Compound  Space group  Case  measured  Theory  Remark  Largest local magnetic moment (spin contribution) [μ_B]
monoclinic Sc2GaAl3N6  Cm  neutral vacancy on the scandium sublattice (V_{Sc}) (site 1 of 2), 36 atoms per supercell  -  GGA-PBEsol  -  0.486
rhombohedral CdFeCoSb2P6O24  R3  -  -  GGA-PBE  -  4.071
monoclinic HfVS4  Pc  -  -  LDA  -  1.147
orthorhombic Li2VAlO4 (100) surface  Pmmn  6.1-Å-thick slab  -  GGA-PBEsol  -  1.382
V2Cl3Br3  -  nanosheet  -  GGA-PBE  -  1.770
rhombohedral MnZnTe2 (11-20) surface  R3m  8.7-Å-thick slab  -  GGA-PBE  not the ground state  4.569
tetragonal VMoO5  P4/n  nanosheet, 1 monolayer  -  HSE  -  0.668
ZrS2  -  neutral vacancy on the sulfur sublattice (V_{S}) in a sheet, 36 atoms per supercell  -  PW91  -  0.003
CrTaO4  I41md  (110) surface, 4.6 Å film  -  r²SCAN  -  2.341
MnPS3  -  sheet  -  WC  not the ground state  3.952
tetragonal GdNiSi (100) surface  P4/nmm  4.0-Å-thick slab  -  GGA-PBEsol  -  6.817
tetragonal Cs2NiO2  I4/mmm  -  -  GGA-PBEsol  -  1.181
trigonal Ag2Cr3Se5STe  P31m  -  -  r²SCAN  -  0.871
monoclinic Ca2Ti2MnO8 (110) surface  C2/m  15.6-Å-thick slab  -  GGA-PBEsol  -  2.389
zinc-blende SiGe  -  neutral vacancy on the silicon sublattice (V_{Si}), 54 atoms per supercell  -  PBEsol0  -  0.175
GdBi2O4I  P4/mmm  -  -  GGA-PBEsol  -  6.777
orthorhombic YCrO3  Pnma  -  ordered moment = 3 μB (orthorhombic perovskite, for Cr, neutron diffraction)  GGA-PBE  not the ground state  2.759
Li2MnO2  P-3m1  (0001) surface, 15.7 Å film  -  GGA-PBEsol  -  4.143
rhombohedral MnS  R-3m  -  MnS (α, Fm-3m): ordered moment = 5 μB (for Mn, 4.2 K)  LDA  -  3.847
Ca2Mn3O8  C2/m  -  ordered moment = 2 μB (for Mn, 4 K, neutron powder diffraction)  GGA-PBEsol  not the ground state  2.423
rutile CrO2 (100) surface  -  4.4-Å-thick slab  -  GGA-PBEsol  doubtful: differences from other cells or methods may come from unequal k-meshes, smearings or other settings  1.622
orthorhombic KMgP  Cmme  neutral hydrogen interstitial (H_{i}), 24-atom supercell, -4.5% in-plane biaxial strain, (110)-oriented in the ordered crystal's frame  -  GGA-PBEsol  -  0.139
tetragonal CsMnSb  P4/nmm  -  ordered moment = 4.31 μB (for Mn, at 10 K, by neutron diffraction)  GGA-PBEsol  -  3.780
rhombohedral ScBi2FeO6  R3  -  -  GGA-PBEsol  not the ground state  3.682